rev-vdW-DF2 run on bare Pt(111), ordered monolayer of the phosphonic acid C7H9O3P (R-PO(OH)2 → RPO3H* + ½ H2, R = benzyl), 3.75 molecules per nm², 1 per cell (remark: not checked against measurements; includes a rearrangement of the surface) finished: energy of reaction per attached molecule starting from the unfunctionalised substrate and the gas (negative if downhill) = -1.20 eV, area-normalized reaction energy with respect to the uncoated substrate and the vapor (negative values favorable) = -4.5 eV/nm²
r²SCAN on r²SCAN+rVV10 geometries run on substrate-free ZrO2 film with a thickness of 5 cation layers, cut parallel to the (101) plane of the polar Pca21 crystal, bulk P ∥ c, clean slab (remark: not checked against measurements; it may have no barrier to the lower form; only metastable) finished: electron potential energy in vacuum outside the positive polar surface minus that outside the negative one = -1.39 eV
r²SCAN on HSE06 geometries run on 4H-SiC (P63mc), F on C's site next to Ga on Si's site, 4H polytype, charge +1, spin 1/2, on the hexagonal site of Si and the quasi-cubic site of C, about C1 symmetry, nucleus: Ga with 3 C at 1.94 to 1.95 Å, part of the defect, 3.44 Å from the atom with the most spin (remark: this charge is never the stable one) finished: e²qQ/h for ⁶⁹Ga = 109 MHz, integrated spin magnetization in the atom's Voronoi volume = 0.058 electrons
HSE06 on r²SCAN+rVV10 geometries run on substrate-free Hf0.5Zr0.5O2 film with a thickness of 8 cation layers, cut parallel to the (011) plane of the polar Pca21 crystal, spontaneous polarization along c, Hf and Zr on alternating atomic planes, substitutional NH on O sites at 1 per 37 Å² of each surface (remark: not checked against measurements; the bare film is only metastable; it may have no barrier to the lower form; sensitive to the arrangement of H; only metastable) finished: ionization energy shift with respect to the bare film (referenced to the bulk band edge, average of both faces) = -0.11 eV
RPBE//r²SCAN+rVV10 run on SrO-terminated tetragonal SrTiO3(001), initially bare, with 9.9 O per nm² each replaced by 2 F, reaction O(surface) + F2(g) → 2 F(surface) + 1/2 O2(g), lateral cell area of 1.21 nm² (remark: not checked against measurements; a rebuilt layer, which a real surface needn't reach) finished: mean energy of reaction for building up this coverage from zero = -5.34 eV
optB88-vdW//rev-vdW-DF2 run on the reaction Ir(hfac)(CO)2* → Ir(CO)2* + hfac* on Ir(111) precovered with 5.0 O per nm², 1.61 nm² cell, hfac: hexafluoroacetylacetonate (remark: the same calculation in rev-vdW-DF2 missed its lab check on clean surfaces' barriers; the barrier may be far too high, as the path may not begin at the reactant's lowest pose; DFT didn't follow the whole path) finished: activation energy from the adsorbed reactant = 1.51 eV, E_a,app (from the gas-phase reactant) = -0.98 eV
hybrid DFT (HSE06) run on rutile SnO2 (P42/mnm), C on O's site, net spin 1 μB at charge +5 and 0 μB at charge +4, in a metastable form at charge +4 (remark: it has rearranged away from the named sites; one charge is never the lowest (negative U); the same atoms are lower as another defect; an unsure charge correction; from an extrapolated curve; such barriers missed their lab check, and real ones can be far lower) finished: Marcus electron-capture barrier, q = +5 = 0.15 eV, Marcus barrier for valence-band hole capture by the +4 charge state = 0.06 eV
r²SCAN+rVV10 run on one Ne atom interacting with a free-standing 1H-MoSe2 monolayer containing one V_Se on its top face, at the transition state for permeation (remark: bonds of the sheet break open; new bonds form within the sheet) finished: Δr_Se, mean in-plane displacement of the nearest Se atoms away from the guest = 0.61 Å, largest atomic shift in the 2D host lattice = 1.61 Å, sheet distortion energy ΔE_dist = 4.83 eV, net spin magnetic moment μ_s = 0.00 μ_B, largest antiparallel atomic moment, magnitude in the PAW sphere = 0.73 μ_B, magnitude of the largest atomic moment in its PAW sphere = 0.73 μ_B
hybrid DFT (HSE06) run on zincblende boron nitride, carbon–carbon complex (C_B–C_B), charge -1, spin 1/2, about C1 symmetry, nucleus: B with 4 N at 1.53 to 1.56 Å, 2.5 Å from the atom with the most spin (remark: this charge is never the stable one; the sign means little, as η is near 1) finished: ¹¹B quadrupolar coupling constant C_Q = 0.36 MHz, EFG asymmetry parameter η = 0.95
DFT (r2SCAN) run on amorphous Ga-Zn oxide (Ga:Zn = 5:1), O atom (bonded to 2 Ga and 2 Zn; to 2 Ga and 1 Zn without the defect; 2.91 Å from the defect) at interstitial H (charge -1; as H on metal; nearest metals Ga at 1.7 Å, Zn at 1.7 Å, Ga at 3.0 Å, Ga at 3.1 Å and Ga at 3.2 Å) (remark: not checked against measurements; a learned potential made the glass; usually not the lowest form at this charge; includes a lasting rearrangement of the glass; without the cell's charged background, about 0.2 eV higher per unit of positive charge; with the core hole its sign may differ) finished: initial-state ΔBE(O 1s) vs. the O mean in the defect-free film = -0.45 eV, initial-state oxygen 1s core-electron binding energy minus that of the same atom without the defect = -0.20 eV
DFT (PBEsol) run on C14 YOs2 (P63/mmc) (remark: not checked against measurements; the phonons aren't converged; the lattice has imaginary phonons at 295 K in one or more functionals) finished: electron-phonon coupling strength λ = 1.16, transport e-ph coupling strength in the a direction, λ_tr,a = 1.15, c-axis transport electron–phonon coupling constant = 1.08, Allen-Dynes logarithmic average phonon frequency = 11.3 meV; vs observed: electron–phonon coupling constant 0.63 (hexagonal Laves C14, MgZn2-type, by McMillan's formula, heat capacity with McMillan inversion)
r²SCAN ΔSCF on HSE06 geometries run on non-crystalline HfO2 layer over a non-crystalline InGa3Zn2O8 underlayer, Hf atom (bonded to 6 O at 2.04 to 2.24 Å; 3.4 Å from the defect's centre; at the interface) at an O vacancy with added N (charge +3; spin moment 2 μB; 0.1 Å into the amorphous HfO2 from the interface) in a stack (remark: atoms' shifts narrowly missed their lab check; one small model of the interface; the mean of any spin-split line; includes a wider rearrangement of the stack; atoms move off their sites; the frozen core made Hf's shifts 21% too large in test molecules) finished: ΔBE (Hf 4f, same atom, with defect minus without) = 0.74 eV
r²SCAN + harmonic transition-state theory run on Ni3Si (trinickel silicide) (Pm-3m), diffusion of interstitial argon, in its equilibrium configuration Ar kicks out a host Si atom and occupies its site (remark: not checked against measurements; the lowest interstitial has a host atom off its site, which may take a high barrier to reach; in the undisturbed crystal it would dissolve less, bind to vacancies more strongly and perhaps move faster; the small cell strains the interstitial, raising its energy; the small cell strains the saddle, raising its energy; most of the impurity would be trapped at vacancies, so a measured diffusivity would be lower; reaching this path from the most stable site may cost more) finished: log10 diffusivity (m²/s, T = 100 °C) = -17.8, log10 diffusivity (m²/s, T = 400 °C) = -13.6, log10 diffusivity (m²/s, T = 800 °C) = -11.6, Arrhenius activation energy E_a of diffusion at 400 °C = 0.71 eV, log₁₀[D₀/(m² s⁻¹)] at 400 °C = -8.3
RPBE//rev-vdW-DF2 run on the reaction CH3CH2I* → CH3CHI* + H* on Ru(0001) precovered with 9.8 O per nm², 1.02 nm² cell (remark: the layer rearranges into a higher form than its reference, and a lower one may exist; the clean surface's value is doubtful) finished: ΔE_a,app (covered − clean), with gas-phase reference states = 1.67 eV
rev-vdW-DF2 run on the reaction Ni(CH2CHCH2)(Cp)* → Ni(CH2CHCH2)* + (Cp)* on Ni-terminated δ-Ni2Si(100) (axes b < a < c) precovered with 1.9 CH2CHCH2 per nm², 1.05 nm² cell (remark: this method missed its lab check on clean surfaces' barriers; the layer rearranges into a higher form than its reference, and a lower one may exist; an adsorbate's ring lies on the surface, and has nearly left its metal) finished: activation energy from the adsorbed reactant = 0.21 eV
r²SCAN+rVV10 run on GeS2 in non-crystalline form, one Kr atom, single-cell bottleneck, center-to-nearest-atom distance 1.85 Å in the pristine glass, closest approach 3.29 Å between Kr and S (remark: a learned potential made the glass) finished: hop distance over the barrier = 6.3 Å, maximum host-atom displacement between the endpoints of the migration step = 0.7 Å, single-jump E_a from the less stable side (coarser settings) = 0.56 eV, ΔE‡ for that one hop from the deeper to the shallower site (coarser settings) = 0.74 eV
DFT (r2SCAN) run on Co interstitial in a-Al3O3N, charge state 0, ground-state site in each structural model, averaged over models (remark: a learned potential made the glass) finished: atoms-in-molecules (AIM) charge on Co = -0.07 e, total spin moment M_tot = 1 μ_B
PBEsol on r²SCAN geometries run on one Al interstitial in carbon-doped oxide (SiCOH) with one in four bridges being CH2, 0 charge state, average over supercells (remark: not checked against measurements; the glass is a bond-switching model) finished: barrier for 10 Å migration out of its deepest site = 1.87 eV
r²SCAN on r²SCAN+rVV10 geometries run on HfS2 (P-3m1) with P on 1.04% of the S sites (3.1×10²⁰ cm⁻³), ordered uncharged dopants in a bulk layered crystal, r2SCAN+rVV10-optimized lattice of the undoped material, spin-orbit effects ignored (remark: not checked against measurements) finished: calculated average minority-spin in-gap impurity band energy relative to the VBM = 0.50 eV, calculated lower edge of the spin-down (minority) in-gap impurity band relative to E_V = 0.47 eV, calculated energy from the top of the valence band to the top of the minority-spin impurity band within the bandgap = 0.53 eV, occupied fraction of the minority-spin impurity band in the gap = 0.0 %, percentage phosphorus character of the dopant-induced in-gap band in the minority spin channel = 32 %, total projected weight on P's neighbors of the in-gap impurity states in the minority spin channel = 20 %
r²SCAN ΔSCF on HSE06 geometries run on SiO2/Si0.75Ge0.25(001) system with the in-plane lattice parameter fixed to that of Si, Si atom (bonded to 3 Si at 2.35 to 2.54 Å; 2.1 Å from the defect's centre; 6.2 Å into the Si0.75Ge0.25 from the interface) at a Ge vacancy (charge 0; 7.7 Å into the Si0.75Ge0.25 from the interface) in a stack (remark: atoms' shifts narrowly missed their lab check; one small model of the interface; the alloy is an ordered stand-in; the frozen core made Si's shifts 12% too large in test molecules) finished: Si 2p binding energy minus its average over interior sites of the Si0.75Ge0.25 without the defect = -0.10 eV
DFT (r2SCAN) run on OsAl (Pm-3m), La on Os's site finished: partial charge on lanthanum from Bader analysis = 0.76 e, magnetic moment on the La atom = 0 μ_B, defect relaxation volume = 17.2 Å^3, closest La-Al contact = 2.84 Å, closest La-Os contact = 2.96 Å
r²SCAN-D4//ωB97X-D3(BJ) run on product complex of the gas-phase ligand exchange Ti(N(CH3)2)4 + Al(CH3)2Cl → Ti(N(CH3)2)3Cl + Al(N(CH3)2)(CH3)2, in the singlet electronic state (remark: not checked against measurements) finished: enthalpy at 298 K with respect to the infinitely separated reactants = -150.8 kJ mol⁻¹
ωB97X-D3(BJ) run on the transition state of the gas-phase protolysis TaBr4F + HF → TaBr3F2 + HBr, singlet path finished: absolute value of the imaginary frequency = 714 cm-1, q_Hirshfeld (first reactant fragment) = 0.03 e
B2GP-PLYP-D3(BJ)//ωB97X-D3(BJ) run on gas-phase dissociative ionization e⁻ + TaF4(SMe) → TaF4 + SMe⁺ (rearranged) + 2 e⁻ (remark: not checked against measurements) finished: 0 K thermochemical threshold energy = 11.27 eV
binary-encounter-Bethe (BEB) theory on Hartree-Fock orbitals with an ωB97M-V threshold run on gaseous BH3(OMe2), name: (dimethyl ether)trihydridoboron (remark: this method missed its lab check) finished: total electron ionization (EI) cross-section maximum = 10.1 Å²
HSE06-D3(BJ)//r²SCAN+rVV10 run on diamond (111) face with all other surface sites capped by H atoms, reaction H2O(g) → OH* + H* (dissociative adsorption) at two neighbouring top atoms (bare C and bare C), 0.88 nm² slab cell (remark: r2SCAN+rVV10 missed its lab check on barriers; a spin crossing wasn't calculated) finished: energy barrier of the reverse step = 3.82 eV
r²SCAN with a full core hole run on melt-quenched amorphous InGaZnO4 (quench rate 3 K/ps), O atom (neighbours Ga at 1.84 Å (which has 4 O), In at 2.16 Å (4 O), In at 2.19 Å (6 O), In at 2.44 Å (6 O); 2.66 Å from the defect) at an O vacancy (charge +2; the missing O was bonded to 2 In, 1 Ga and 1 Zn; nearest metals Zn at 2.3 Å, Ga at 2.3 Å, In at 2.4 Å, In at 2.4 Å and Zn at 3.7 Å), spectral broadening 1 eV, measured ZnO peak used as the energy calibration standard (remark: not checked against measurements; a learned potential made the glass) finished: cross section at the 1st of 2 maxima in the O K-edge NEXAFS spectrum = 1.13 Mb, absolute height of the 2nd of 2 peaks in the oxygen K-edge absorption spectrum = 0.78 Mb
r²SCAN+rVV10 run on Hf0.5Zr0.5O2 (Pca2₁) doped with Ce at 12.5% of the cation sublattice, epitaxial constraint: polar phase (001), biaxial strain -2%, orientation of lowest energy for this phase, 1 SQS, Hf14Zr14Ce4O64 (remark: not checked against measurements) finished: min(a_pc, b_pc, c_pc) = 4.991 Å, intermediate edge length of the pseudocubic cell = 5.183 Å, longest edge of the pseudocubic cell = 5.313 Å
optB86b-vdW run on a 4-layer stack of GaSe in AbbA BaaB AbbA BaaB stacking, sites lettered from the bottom, anions in capitals (remark: not checked against measurements) finished: valence band maximum with respect to the top-surface vacuum level = -5.421 eV, conduction-band minimum (CBM) measured from the upper-surface vacuum level = -4.283 eV
hybrid DFT (HSE06) run on w-ZnS:Ca with Ca at 4.17% of cation sites, no applied stress, one SQS realization with cell contents Zn46Ca2S48, uniformly poled (one domain) (remark: not checked against measurements) finished: piezoelectric coefficient d33 = 3.1 pm/V, piezoelectric coefficient d31 = -1.7 pm/V, piezoelectric coefficient d15 = -4.1 pm/V, substrate-clamped piezoelectric response d33,f along c = 1.92 pm/V
collision-limit rate theory on PW6B95-D3(BJ)//ωB97X-D3(BJ) run on gas-phase formation of ScH2Cl and HCl from ScHCl2 and H2 by protonolysis (remark: the same calculation in ωB97M-V missed its lab check on rates; no saddle was found, and the real rate may be far lower) finished: upper bound on log10(k_∞/cm³ molecule⁻¹ s⁻¹) at 100 °C = -38.9, upper bound on log10(k_∞/cm³ molecule⁻¹ s⁻¹) at 200 °C = -32.4, upper bound on log10(k_∞/cm³ molecule⁻¹ s⁻¹) at 300 °C = -28.1, upper bound on log10(k_∞/cm³ molecule⁻¹ s⁻¹) at 400 °C = -25.1
DFT (r2SCAN) run on non-polar orthorhombic (Pbcn) Hf0.5Zr0.5O2 with Al on 3.12% of the cation sites and H on 1.56% of the anion sites, stress-free, one quasi-random Zr16Hf15AlO63H cell (remark: not checked against measurements) finished: min(a_pc, b_pc, c_pc) = 4.942 Å, intermediate edge length of the pseudocubic cell = 5.210 Å, longest edge of the pseudocubic cell = 5.713 Å